{"formula": "Nb4AlC3", "sg": "P63/mmc", "xc": "r2SCAN0", "c33 [GPa]": 375, "c44 [GPa]": 184, "c66 [GPa]": 173}
{"formula": "rhombohedral chromic sulphate", "sg": "No. 148", "xc": "optB86b-vdW", "a-axis length [angstrom]": 8.115, "lattice constant c [angstrom]": 22.077, "experiment": "a = 8.124, c = 21.944 Å (diffraction)"}
{"formula": "griceite (lithium fluoride)", "xc": "DFT (PBEsol)", "TO phonon frequency at Γ [1/cm]": 300, "experiment": "zone-centre TO phonon 306 cm⁻¹ (NaCl type, infrared absorption)"}
{"formula": "TaFe2", "sg": "P63/mmc", "xc": "r2SCAN+rVV10", "ΔE_f [eV/atom]": -0.09, "experiment": "formation enthalpy -13.8 kcal/mol (298 K)"}
{"formula": "szomolnokite (FeSO4·H2O)", "sg": "C2/c", "xc": "PBE0", "shear modulus (isotropic average) [GPa]": 25.3, "E_iso [GPa]": 64.5, "polycrystalline Poisson's ratio ν": 0.277, "c11 [GPa]": 119, "c12 [GPa]": 56.1, "c13 [GPa]": 29.9}
{"formula": "rocksalt lutetium(III) nitride", "xc": "revPBE", "theoretical bandgap energy [eV]": 0.00, "experiment": "band gap 1.6 eV (rock-salt)"}
{"formula": "tetragonal Cr5B3", "sg": "No. 140", "xc": "MS2", "ΔE_f [eV/atom]": -0.25, "experiment": "formation enthalpy -248.9 kJ/mol (tetragonal, 298 K)"}
{"formula": "ErPdSb", "sg": "F-43m", "xc": "DFT (LDA)", "shear modulus (isotropic average) [GPa]": 53.7, "E_iso [GPa]": 139, "polycrystalline Poisson's ratio ν": 0.293, "c11 [GPa]": 177, "c12 [GPa]": 79.5, "c13 [GPa]": 79.5, "experiment": "Young's modulus 123 GPa (half-Heusler, polycrystal, PEM)"}
{"formula": "orthorhombic La3LuSe6", "sg": "No. 58", "case": "after r2SCAN+rVV10 structural relaxation", "xc": "G₀W₀@PBE", "theoretical smallest direct band-gap energy E_g,dir [eV]": 1.28, "experiment": "band gap 1.26 eV (powder, diffuse reflectance)"}
{"formula": "antifluorite diberyllium carbide", "xc": "r2SCAN0", "compression modulus [GPa]": 215}
{"formula": "Ba2Cu3O4Cl2", "sg": "I4/mmm", "xc": "vdW-DF-cx", "ΔE_f [eV/atom]": -1.63}
{"formula": "cubic Pd2HfIn", "sg": "No. 225", "xc": "vdW-DF-cx", "ΔE_f [eV/atom]": -0.71}